Computed values

antiperovskite Ti3InN, +2.25% uniaxial strain along [110], other dimensions held | PBEsol | lowest zone-center optical phonon frequency (negative if imaginary) 156.3 cm^-1
V8Al2C3N3 (P3m1), on the lattice of Ti8Al2C3N3 | PBE | average nearest-neighbor distance 2.182 Å | avg. 1NN shell distance (V site) 2.106 Å
Ta2ZrN3 (P-62m) | PET-OMAD-S (machine-learned potential) | lowest zone-center optical phonon frequency (negative if imaginary) 169.7 cm^-1
ErTlSe2 (R-3m) | PBEsol (remark: doubtful) | near-Fermi-level density of states (DOS, window half-width ≈ 0.2 eV) 0.966 states/eV per atom | spin polarization near the Fermi level -74.88 %
L12 Ni3Fe, -1.5% biaxial strain in the (001) plane | PBE | magnetic moment per atom 1.18 μB per atom [measured: unstrained Ni3Fe (Cu3Au type, Pm-3m): saturation moment per atom = 1.2 μB (0 K, ordered state)]
TaWCo6 (P-6m2), -1% biaxial strain in the (10-10) plane | MACE-MPA-0 (machine-learned potential) | total energy per atom referenced to zero strain 3.397 meV atom⁻¹ | mean in-plane stress σ∥ (positive = tensile) -4.640 GPa
Hg4SnSe4Te (R3m) | vdW-DF-C09 (remark: doubtful) | near-Fermi-level density of states (DOS, window half-width ≈ 0.2 eV) 0.220 states/eV per atom
K2Pb2Se5 (C2/c) | PBEsol (remark: doubtful: it includes the strain energy of another functional's geometry) | heat of formation -0.60 eV per atom
RuCoSi4 (R-3m) | SevenNet-l3i5 (machine-learned potential) | heat of formation -0.43 eV per atom
Ca2HgSb (Fm-3m), +3% biaxial strain in the (111) plane, other dimensions held | PBEsol | near-Fermi-level density of states (DOS, window half-width ≈ 0.2 eV) 0.775 states/eV per atom | average electron speed at the Fermi level 5.578 10⁵ m/s | mean in-plane stress σ∥ (positive = tensile) 2.408 GPa
ordered GaSe0.25S0.75, sheet, -0.8% uniaxial strain in its plane, at right angles to a shortest lattice vector | r2SCAN (remark: doubtful) | electron affinity (EA) 3.61 eV
RbSbF6 (rubidium hexafluoroantimonate) (R-3) | PBEsol | calculated VBM–CBM gap 5.00 eV
Mn3Ni6InGa2 (P-3m1), +1.2% biaxial strain in the (0001) plane | PBE | unit-cell edge length a 4.204 Å | unit-cell parameter c 10.19 Å | mass density 8.214 g cm⁻³ | average nearest-neighbor distance 2.479 Å | shortest Mn–X distance (X in the first shell) 2.455 Å | distance from Mn to its farthest first-shell neighbor 2.988 Å
InCuAu2Sn2 (Immm) | PBE | average volume per atom 21.1 Å^3/atom
Sn2HfRuO6 (P4/mmm), at 16 GPa | HSE06 | calculated VBM–CBM gap 0.00 eV
FeCo2Ni (P4/mmm) | PBEsol | near-Fermi-level density of states (DOS, window half-width ≈ 0.2 eV) 0.968 states/eV per atom | average electron speed at the Fermi level 3.041 10⁵ m/s | spin polarization near the Fermi level -40.43 % | maximum spin magnetic moment on a single atom 2.531 μ_B
In6PAs2Sb3 (Cm), +1% biaxial strain in the (100) plane | PBE | average volume per atom 27.1 Å^3/atom
HfSi7C8 (P3m1) | LDA | lowest zone-center optical phonon frequency (negative if imaginary) -42.07 cm^-1 | mean electronic dielectric constant ε∞ 8.738 | mean long-wavelength refractive index 2.956
Sr3HfTiO7 (I4mm) | HSE06 | calculated VBM–CBM gap 3.34 eV
SnSi4C (P3m1), +1.6% biaxial strain in the (0001) plane, other dimensions held | r2SCAN | average nearest-neighbor distance 2.205 Å | shortest Si–X distance (X in the first shell) 1.911 Å | distance from Si to its farthest first-shell neighbor 2.586 Å
Ti2NiCu (P2_1/m), -0.75% uniaxial strain along [001] | r2SCAN | near-Fermi-level density of states (DOS, window half-width ≈ 0.2 eV) 0.631 states/eV per atom
Al5Co2MnPtAu (Pm), on the lattice of Al5Co2MnPtNi | TPSS | near-Fermi-level density of states (DOS, window half-width ≈ 0.2 eV) 0.448 states/eV per atom | spin polarization near the Fermi level -1.48 % | maximum spin magnetic moment on a single atom 0.978 μ_B
ZrSiGe2O8 (P-1) | rigid-ion Morse (force field) | average volume per atom 9.9 Å^3/atom
Zr2Sn2SSe7 (Cm), -3% biaxial strain in the (100) plane | PBE+D3(BJ) | near-Fermi-level density of states (DOS, window half-width ≈ 0.4 eV) 0.216 states/eV per atom | total energy per atom referenced to zero strain 14.45 meV atom⁻¹ | mean in-plane stress σ∥ (positive = tensile) -3.263 GPa
CuFeSe2 (copper iron selenide) (P-42m), +3% biaxial strain in the (001) plane | PBEsol | average volume per atom 19.7 Å^3/atom [measured: unstrained CuFeSe2 (P-42c): volume = 21.12 Å³/atom (diffraction)]
VSnS4 (P-3m1) | PBE+D3(BJ) | heat of formation -0.67 eV per atom
In2Ga2SSe3 (P3m1), -2.4% biaxial strain in the (0001) plane | HSE06@PBE | calculated direct gap Eg,dir 1.744 eV
Al4Te2SeS (P3m1) | PBE+D3 | average volume per atom 27.4 Å^3/atom
chalcopyrite magnesium silicon nitride, -0.5% uniaxial strain along [001] | SCAN | calculated VBM–CBM gap 4.05 eV [measured: unstrained MgSiN2 (Pna21): band gap = 5.6 eV (X-ray emission and absorption)]
Ba2ZrTiO6 (Amm2), +0.5% uniaxial strain along [100] | PET-MAD-S 1.6 (machine-learned potential) | average volume per atom 14.1 Å^3/atom
In5Bi3 (I4/mcm), -2% uniaxial strain along [110] | LDA | near-Fermi-level density of states (DOS, window half-width ≈ 0.4 eV) 0.487 states/eV per atom | uniaxial stress (tension positive) -0.843 GPa
HfZrSnSiSe8 (Pmmm) | MACE-MPA-0 (machine-learned potential) | average volume per atom 25.8 Å^3/atom